Simulation summary

NiH, (001) film, thickness: approx. 11 Å / WC (remark: doubtful) / density of states within about 0.2 eV of the Fermi level 0.480 states/eV per atom
InGa₄As₃Sb₂ (space group Imm2, #44) / PET-OMat-S (machine-learned potential) / bulk modulus 49 GPa
CaPd₂As₂, (100) film, around 9 Å in thickness, indices relative to the ordered structure's axes, outermost As exchanged for Si / PBEsol / work function 4.14 eV
Sr₂RuFeO₆ (space group Fm3̄m, #225) / TPSS (remark: not the ground state; doubtful) / density of states within about 0.4 eV of the Fermi level 0.669 states/eV per atom / spin polarisation near the Fermi level 35.90 % / largest spin moment on one atom 1.604 μB
LuBa₂Cu₃O₆ (space group P4/mmm, #123), (101) surface, 10.9 Å thin film / PBEsol / density of states within about 0.2 eV of the Fermi level 0.367 states/eV per atom
ordered Zr₀.₅Ti₀.₅O₂ (space group P2₁/m, #11), (010) surface, 3.6 Å thin film / PBEsol / calculated band gap 3.60 eV; vs measured: bulk Zr0.5Ti0.5O2 (alloy, Pbcn): band gap = 3.65 eV (diffuse reflectance at room temperature)
ordered In₀.₆Al₀.₄As (space group Cm, #8), neutral As vacancy (site 1 of 5), simulation box of 30 atoms / PBE (remark: doubtful) / net spin moment of the cell 0.009 μB / largest spin moment on one atom 0.001 μB
MnFe₅ (space group P2/m, #10), (100) surface, 9.6 Å thin film / PBEsol (remark: doubtful) / density of states within about 0.2 eV of the Fermi level 1.117 states/eV per atom / spin polarisation near the Fermi level 3.44 % / largest spin moment on one atom 2.605 μB
CoNiSi₄ (space group Pmmn, #59) / PBEsol / lattice constant a 3.766 Å / lattice constant b 5.341 Å / lattice constant c 7.545 Å / density 5.032 g/cm³ / mean distance to the nearest neighbour 2.291 Å / shortest distance between two atoms 2.277 Å
trirutile MgTa₂O₆, (001) surface, 18.4 Å thin film / PBE0@PBE / calculated smallest direct gap 5.396 eV; vs measured: MgTa2O6 (P42/mnm): optical gap = 4.28 eV (at an unstated temperature, from the absorption edge in transmission, on a single crystal)
rhombohedral ZnIn₂S₄, sheet, number of layers: 1 / r2SCAN+D4 (remark: doubtful) / work function 4.07 eV
MgCd₂C₃N₆ (space group C2/m, #12), (010) surface, 15.5 Å thin film / r2SCAN / mean distance to the nearest neighbour 1.487 Å / distance between the film's outermost nuclei 13.66 Å / shortest distance between two atoms 1.226 Å
CoIr₂ (space group P3̄m1, #164), (0001) surface, 19.1 Å thin film / MACE-MPA-0 (machine-learned potential) / surface energy 1.93 J/m2
PbCdI4 (space group P2/m), sheet, 2 layers / MS2 / ionization energy 6.28 eV
o-ZrRuP, (010) surface, 5.8 Å thin film / PBEsol / surface energy 2.58 J/m2
LiLa4AuO8 (space group Cmmm), neutral La vacancy (site 2 of 2), 28-atom cell / PBEsol / mean outward shift of the defect site's first shell of neighbours 0.121 Å / largest shift of a host atom 0.280 Å